crystal & space group & system & lab value & functional & volume [Å³/atom] \\
\hline
α-Ga2O3 & #167 & pressure: 1.5 GPa & Ga2O3 (C2/m) at ambient pressure: volume = 10.44 Å³/atom (273 K, diffraction) & GFN1-xTB (tight binding) & 10 \\
MoSeTe & #164 & -3.6% isotropic strain within the (0001) plane & - & PET-OMAD-S+D3(BJ) (machine-learned potential) & 20 \\
B2Fe6Sn5 & #38 & - & - & PBE & 15 \\
Fe5Co3B4 & Cm & -2.4% biaxial strain in the (010) plane & - & LDA & 8 \\